Simulation summary

DFT (PBE) gives Mn2Si2P (No. 116) a theoretical band gap of 0.00 eV.
HSE06 hybrid DFT gives Li2TiTeO6 (R3) a theoretical band gap of 4.07 eV. Experiment gives Li2TiTeO6 (Pnn2) a band gap of 3.67 eV.